First-principles data

NaNbSe<sub>2</sub> (P-6m2, no. 187), keeping the NaNbS<sub>2</sub> lattice by HSE => mean distance to the nearest neighbour 2.600 Å, mean distance from the Se site to its 3 nearest neighbours 2.549 Å
lithium rhenium selenide Li2ReSe3 (R-3c) by GGA-PBEsol => volume 17 Å³/atom
C<sub>3</sub>GaTi<sub>4</sub> MAX phase by GGA-PBEsol => computed band gap 0.0 eV
As<sub>2</sub>BiSb<sub>3</sub>Y<sub>6</sub> (C2/m, no. 12), (001) plane strained biaxially by -0.5% by GGA-PBEsol => volume 27 Å³/atom
AlO<sub>4</sub>W (Cmmm, no. 65), under uniaxial strain of -0.75% in the [010] direction by r²SCAN => volume 10 Å³/atom; vs experiment: unstrained AlO4W (C2/m): volume = 9.78 Å³/atom (diffraction)
GaSe (Fm-3m, no. 225) by RPA@r²SCAN => energy of formation -0.4 eV/atom; vs experiment: GaSe (phase not stated): formation enthalpy = -161.2 kJ/mol
Ca2Ti2O5 (P4/mmm) by OFR2 => density of states within about 0.2 eV of the Fermi level 0.320 states/eV per atom
PY (Cmcm, no. 63) by SevenNet-l3i5 (machine-learned potential) => volume 22 Å³/atom; vs experiment: PY (Fm-3m): volume = 22.69 Å³/atom (diffraction)
B2 GaRu (Pm-3m, no. 221), (001) plane strained biaxially by -0.75% by GGA-PBEsol => density of states within about 0.2 eV of the Fermi level 0.862 states/eV per atom, mean Fermi velocity 4.963 10⁵ m/s, energy relative to the unstrained cell 1.649 meV/atom, mean in-plane stress, positive in tension -2.432 GPa
As2Se3 (C2/m), +2% uniaxial strain along [010] by PET-OMAD-S+D3(BJ) (machine-learned potential) => volume 21 Å³/atom; vs experiment: unstrained As2Se3 (C2/m): volume = 23.13 Å³/atom (diffraction)
I<sub>2</sub>Li<sub>5</sub>N (Immm, no. 71) by GGA-PBEsol (remark: doubtful) => hole mass (harmonic mean over directions) 2.919 m_e
CoMoRu<sub>3</sub>Ti<sub>3</sub> (P4mm, no. 99) by DFT-LDA => net moment 0.1 μB/atom